Computed values

- rock salt potassium chloride: vdW-DF2 lattice constant a 6.346 Å; vs observed: a = 6.278 Å (NaCl structure)
- Na2ZnGe2Se6 (space group I4/mcm), structure from r2SCAN with the rVV10 vdW correction: G₀W₀@r²SCAN computed electronic band gap 2.77 eV; vs observed: Na2ZnGe2Se6 (tetragonal): band gap = 2.36 eV
- wurtzite gallium(III) nitride: BEEF-vdW (remark: without LO-TO splitting) ω_max(Γ) 651 cm⁻¹; vs observed: highest zone-centre phonon = 692 cm⁻¹ (300 K, inelastic x-ray scattering)
- inverse spinel magnesium indium sulfide (space group Imma): r²SCAN+D3 ΔE_f -1.06 eV per atom
- diaspore (aluminum oxide hydroxide) (space group Pnma): HSE06+D3 lattice constant a 9.340 Å, lattice parameter b 2.821 Å, length of lattice vector c 4.354 Å; vs observed: a = 9.425, b = 2.845, c = 4.401 Å (diffraction, on the paper's own axes)
- 2-manganese tetraphosphide: OFR2 cell volume per atom 14.5 Å³ per atom; vs observed: volume = 14.61 Å³/atom (diffraction)
- InBr3 (space group C2/m): B3LYP (remark: it relaxed far from the starting structure) lattice constant a 7.005 Å, lattice parameter b 12.132 Å, length of lattice vector c 10.850 Å, lattice parameter β 101.08 degrees; vs observed: a = 6.646, b = 11.641, c = 6.633 Å (diffraction, on the paper's own axes)
- B1 rubidium fluoride: rev-vdW-DF2 bulk modulus B 29 GPa; vs observed: bulk modulus = 26.2 GPa
- phenakite-type dilithium molybdate: optB86b-vdW computed electronic band gap 4.35 eV
- Ru2TiGe (space group Fm-3m): MS2 ΔE_f -0.82 eV per atom
- YAG (yttrium aluminum garnet) (space group Ia-3d): vdW-DF3-opt2 (remark: without LO-TO splitting) ω_max(Γ) 848 cm⁻¹; vs observed: highest zone-centre phonon = 857 cm⁻¹ (garnet, powder, 300 K, Raman spectroscopy)
- CsYTe3O8 (space group R-3): DFT (r2SCAN) crystal cohesive energy 4.46 eV per atom
- wurtzite zinc(II) sulfide (space group P63mc): DFT (PBE) high-frequency dielectric constant 5.87; vs observed: ZnS (zincblende, F-43m): electronic permittivity = 5.14
- β-lithium gallium oxide: RPBE (remark: of the electrons alone, at long wavelengths) refractive index 1.81, linear birefringence 0.0390; vs observed: refractive index = 1.7477 (single crystal, at 500 nm, least principal value)
- θ-Fe4Al13 (space group C2/m): B3LYP lattice constant a 15.405 Å, lattice parameter b 8.168 Å, length of lattice vector c 12.495 Å, lattice parameter β 108.08 degrees; vs observed: a = 15.495, b = 8.084, c = 12.491 Å (monoclinic, powder XRD, on the paper's own axes)
- potassium ferrite (space group Pbca): HSEsol (remark: in its own antiferromagnetic order) total magnetic moment per atom 0.00 μB/atom